Computed values

mBJ run on platinum ditelluride [Fd-3m] finished: theoretical smallest direct gap = 0.785 eV; vs observed: PtTe2 (layered 1T, P-3m1): band gap = 0.5 eV (monolayer, scanning tunneling spectroscopy)
DFT-LDA run on VLi₂NaS₂Se₂ [Cmm2] (remark: doubtful) finished: hole mass (harmonic mean over directions) = 2.638 m_e
DFT (PBEsol) run on AlGa₂AgGd [I-4m2] finished: volume = 18.7 Å³ per atom
rVV10 run on ReLiCl₆ [C2/m] finished: magnetic moment = 0.25 μB per atom
r2SCAN meta-GGA run on B₂NSb [I-42d] finished: lowest optical phonon at the zone centre (negative if imaginary) = 192.1 cm⁻¹, mean lattice thermal conductivity at 300 K = 22.10 W/(m K), lattice thermal conductivity across the c axis at 300 K = 22.31 W/(m K), mean lattice thermal conductivity at 300 K with a single isotope of each element = 22.66 W/(m K)
r2SCAN meta-GGA run on Zn₄MgSe₅ [I-4m2], -1.5% (001) biaxial strain finished: strain normal to the (001) plane = 1.754 %
AM05 run on Sn₂Cu₂Ni [P-6m2] finished: density of states within about 0.2 eV of the Fermi level = 0.251 states/eV per atom
HSE06 hybrid DFT run on trirutile-type magnesium tantalate, under uniaxial strain of -0.8% in the [110] direction (remark: without LO-TO splitting) finished: highest zone-center phonon = 910 cm⁻¹
MS0 run on MgLa2Zn [Fm-3m] finished: density of states within about 0.2 eV of the Fermi level = 0.936 states/eV per atom, mean Fermi velocity = 3.657 10⁵ m/s
EAM (force field) run on L10 CuAu, under uniaxial strain of -2% in the [100] direction finished: volume = 14.0 Å³ per atom; vs observed: unstrained CuAu (P4/mmm): volume = 14.39 Å³/atom (diffraction)
BEEF-vdW run on SnGe₃Si₆ [Imm2] (remark: doubtful: the gap is so narrow that the bands may be inverted) finished: electron effective mass = 0.28 electron masses
r2SCAN meta-GGA run on ferroelectric lithium niobate, sheared by +2.4% between the [0001] and [1-100] axes (remark: without LO-TO splitting) finished: highest zone-center phonon = 889 cm⁻¹; vs observed: unstrained LiNbO3 (R-3): highest zone-centre phonon = 738 cm⁻¹ (powder, Raman scattering)
r2SCAN meta-GGA run on RhNaTe₂ [R-3m] finished: theoretical band gap = 0.48 eV
TPSSh run on HgZnSe₂ [Cm], under uniaxial strain of +2% in the [001] direction finished: volume = 26.5 Å³ per atom
DFT (PBEsol) run on Sn₂CdAs₂ [R-3m] finished: lowest optical phonon at the zone centre (negative if imaginary) = 64.24 cm⁻¹
r2SCAN meta-GGA run on Ga₂InP₂As [I-4m2] finished: volume = 22.8 Å³ per atom
SevenNet-0 (machine-learned potential) run on SrCsCO₃F [P-6m2], -0.75% (11-20) biaxial strain finished: volume = 18.1 Å³ per atom
PET-OMAD-S (machine-learned potential) run on PbHgCu₂S₂Se₂ [Fmm2] finished: formation energy = -0.20 eV per atom
revPBE0 run on Ir4Sb4TeSe3 [R3] finished: theoretical band gap = 2.47 eV
DFT (PBEsol) run on In₂ScTe₂S₂ [Cm] finished: mean distance from Sc to its 6 nearest neighbours = 2.766 Å, mean distance from In to its 6 nearest neighbours = 2.853 Å
rSCAN run on Ga2AlNP2 [I-4m2], -3.6% biaxial strain in the (001) plane finished: energy relative to the unstrained cell = 26.02 meV/atom, mean in-plane stress, positive in tension = -6.949 GPa
r2SCAN meta-GGA run on Ta6NiPt [Pm-3] finished: volume = 16.7 Å³ per atom
SevenNet-l3i5 (machine-learned potential) run on RhNb [P4/mmm], +1.6% (100) biaxial strain finished: energy relative to the unstrained cell = 5.446 meV/atom, mean in-plane stress, positive in tension = 3.420 GPa
HSE06 hybrid DFT run on A15 Nb₃Sb, -1.2% (110) biaxial strain finished: volume = 17.9 Å³ per atom; vs observed: unstrained Nb3Sb (Pm-3n): volume = 18.19 Å³/atom (diffraction)